Computed values

With rev-vdW-DF2, we obtain for ScGe<sub>2</sub>SbTe<sub>5</sub> (P3m1) an a of 4.215 Å, a cell parameter along the c axis of 17.05 Å, a theoretical density of 6.014 g/cc, an average nearest-neighbor distance of 2.929 Å, a minimum first-shell distance around Sb of 2.973 Å and a maximum first-shell bond length around antimony of 3.269 Å.
Calculations on LaRu3Pb2 (P6/mmm) (at 1.5 GPa) with PBE yield a N(E) within ~0.2 eV of E<sub>F</sub> of 1.064 states/eV per atom, a spin polarization ratio near the Fermi energy of -15.39 % and a maximum spin magnetic moment on a single atom of 0.265 μB.
Calculations on Hf3TiO8 (Amm2) with PBEsol yield a theoretical minimum direct band gap of 2.848 eV.
With PBEsol, we obtain for hexagonal perovskite cesium magnesium chloride (uniaxial strain ε = -0.75% along [0001]) a hole eff. mass (directional harmonic avg.) of 2.260 m_0.
With PBEsol, we obtain for InGaAl2N4 (Pm) a hole eff. mass (directional harmonic avg.) of 0.551 m_0.
Calculations on rubidium nickel fluoride (Pm-3m) with LDA yield an isotropic aggregate V<sub>S</sub> of 3.102 km/s and an elastic-constant Debye temperature T<sub>D</sub> of 445.0 K. In the lab, RbNiF3 (P63/mmc) shows a Debye temperature of 325 K (single crystal, calorimetric, low temperature, lattice part after subtracting calculated spin-wave specific heat, ac calorimetry).
Calculations on CdZn2Te3 (P3m1) with Stillinger-Weber (force field) yield a Voigt–Reuss–Hill shear modulus of 20.58 GPa, an aggregate Young's modulus Y (VRH) of 54.26 GPa, a second-order elastic constant C<sub>11</sub> of 84.86 GPa, a second-order elastic constant C<sub>12</sub> of 37.83 GPa, a second-order elastic constant C<sub>13</sub> of 32.15 GPa and a second-order elastic constant C<sub>33</sub> of 75.57 GPa.
With PET-MAD-S 1.6 (machine-learned potential), we obtain for wurtzite CdS (P63mc) a second-order elastic constant C<sub>44</sub> of 12.45 GPa, a polycrystalline Poisson's ratio ν (Hill average) of 0.388, a v<sub>L</sub> (polycrystal) of 4.140 km/s, an isotropic aggregate V<sub>S</sub> of 1.774 km/s and an elastic-constant Debye temperature T<sub>D</sub> of 203.2 K. Experimentally, CdS (P63mc) has a C44 of 14.3 GPa (hexagonal, single crystal), a Poisson's ratio of 0.38 (hexagonal, polycrystal, 293 K), a longitudinal speed of sound of 4.47 km/s, a transverse speed of sound of 1.84 km/s (wurtzite) and a Debye temperature of 220 K (wurtzite).
With PET-OMat-S (machine-learned potential), we obtain for ordered Ge<sub>0.5</sub>Si<sub>0.5</sub>O<sub>2</sub> (Cmmm) (uniaxial strain ε = +2% along [010]) an atomic volume of 9.0 Å^3/atom.
With BLYP+D3(BJ), we obtain for KNaH2 (P4/mmm) (+3% shear strain between [110] and [001]) a theoretical energy band gap of 2.69 eV.
Calculations on Sr<sub>2</sub>NbZrO<sub>6</sub> (P4/mmm) with r2SCAN yield a N(E) within ~0.2 eV of E<sub>F</sub> of 0.222 states/eV per atom.
With rVV10, we obtain for MgSnO<sub>2</sub> (P4mm) (remark: doubtful) a cell parameter along the c axis of 4.763 Å.
Calculations on WTiSi<sub>2</sub> (Pmc2<sub>1</sub>) ((001) biaxial strain, ε = +3%) with LDA yield a theoretical energy band gap of 0.00 eV.
Calculations on Ba<sub>3</sub>SrSn<sub>4</sub>O<sub>12</sub> (Pmm2) (uniaxial strain ε = -2.4% along [100]) with PBEsol yield an atomic volume of 13.7 Å^3/atom.
Calculations on ReO3-type tungsten trioxide ((110) biaxial strain, ε = +0.75%) with PBE yield an atomic volume of 14.2 Å^3/atom. In experiments on unstrained WO3 (P21/c), the volume is 13.22 Å³/atom (diffraction).
Calculations on Ge2CO2 (I-4m2) with SevenNet-l3i5+D3(BJ) (machine-learned potential) (remark: doubtful: it relaxed to a cell whose proportions differ from the given one's by over 8%) yield a frequency of the lowest Γ-point optical mode (negative values denote imaginary frequencies) of 144.5 cm^-1.
With PBEsol, we obtain for TiPtSi<sub>2</sub> (Pmn2<sub>1</sub>) (at the lattice parameters of HfPtSi<sub>2</sub>) an average nearest-neighbor distance of 2.584 Å and a mean distance between the titanium site and the 16 closest atoms of 3.053 Å.
Calculations on HfZrTi<sub>2</sub>Si<sub>8</sub> (Amm2) ((001) biaxial strain, ε = +1%) with PET-OMat-S (machine-learned potential) yield an elastic strain energy of 2.645 meV per atom and a mean in-plane stress (negative in compression) of 2.705 GPa.
Calculations on Ruddlesden-Popper Ba2ZrO4 (I4/mmm) with HSE06@PBE yield a theoretical minimum direct band gap of 5.141 eV.
Calculations on NiAs-type chromium monotelluride with PBE yield a N(E) within ~0.2 eV of E<sub>F</sub> of 0.520 states/eV per atom, a spin polarization ratio near the Fermi energy of 48.10 % and a maximum spin magnetic moment on a single atom of 3.651 μB. As measured, it has an ordered moment of 2.45 μB (NiAs type, for Cr).
With PBE, we obtain for Ge<sub>2</sub>SiN<sub>4</sub> (Cc) (under +1.2% shear between [100] and [010]) an elastic strain energy of 0.796 meV per atom and a shear stress σ<sub>s</sub> of 1.935 GPa.
Calculations on MoWN2 (P-6m2) with PET-OMat-S (machine-learned potential) yield a ΔH<sub>f</sub> of -0.31 eV per atom.
With PBE, we obtain for SrMgHfTiO<sub>6</sub> (F-43m) an atomic volume of 12.7 Å^3/atom.
Calculations on W<sub>2</sub>Ge<sub>3</sub>C<sub>5</sub> (I-4m2) with r2SCAN yield a theoretical density of 8.628 g/cc, an average nearest-neighbor distance of 1.990 Å, an a of 3.241 Å, a cell parameter along the c axis of 23.66 Å and a mean distance between the germanium site and the 4 closest atoms of 1.987 Å.
Calculations on Cd<sub>5</sub>Pb<sub>3</sub>Te<sub>8</sub> (Cm) with PET-OMAD-S (machine-learned potential) yield a frequency of the lowest Γ-point optical mode (negative values denote imaginary frequencies) of 12.80 cm^-1.
Calculations on RbTa<sub>2</sub>O<sub>5</sub> (Cmmm) with r2SCAN yield a theoretical density of 8.600 g/cc, an average nearest-neighbor distance of 2.109 Å, an a of 4.141 Å, a cell parameter along the b axis of 12.50 Å, a cell parameter along the c axis of 3.934 Å and a mean distance between the tantalum site and the 5 closest atoms of 2.016 Å.
Calculations on LiBiMoO6 (Imma) with PET-MAD-S 1.6+D3(BJ) (machine-learned potential) yield an atomic volume of 15.7 Å^3/atom.
With HSE06@PBE, we obtain for Ga<sub>4</sub>Al<sub>4</sub>NP<sub>7</sub> (Cm) (under +1.2% shear between [001] and [010]) a theoretical minimum direct band gap of 0.904 eV.
Calculations on BiSbSe<sub>4</sub> (P-6m2) with PBE+D3(BJ) yield a N(E) within ~0.2 eV of E<sub>F</sub> of 0.607 states/eV per atom.
With PBEsol, we obtain for Co<sub>3</sub>NiSi<sub>4</sub> (R3) (at 6 gigapascals) a N(E) within ~0.2 eV of E<sub>F</sub> of 0.380 states/eV per atom.
With LDA, we obtain for wurtzite aluminum antimonide (P6<sub>3</sub>mc) ((0001) biaxial strain, ε = +2.25%) an a of 4.418 Å, a cell parameter along the c axis of 7.041 Å, a theoretical density of 4.150 g/cc, an average nearest-neighbor distance of 2.669 Å, a minimum first-shell distance around Sb of 2.669 Å and a maximum first-shell bond length around antimony of 2.689 Å. Measurements on unstrained AlSb (sphalerite, F-43m) find a density of 4.218 g/cm³.
Calculations on K<sub>2</sub>Ni<sub>2</sub>Sn<sub>2</sub>O<sub>7</sub> (P-31m) with r2SCAN yield a maximum spin magnetic moment on a single atom of 1.690 μB.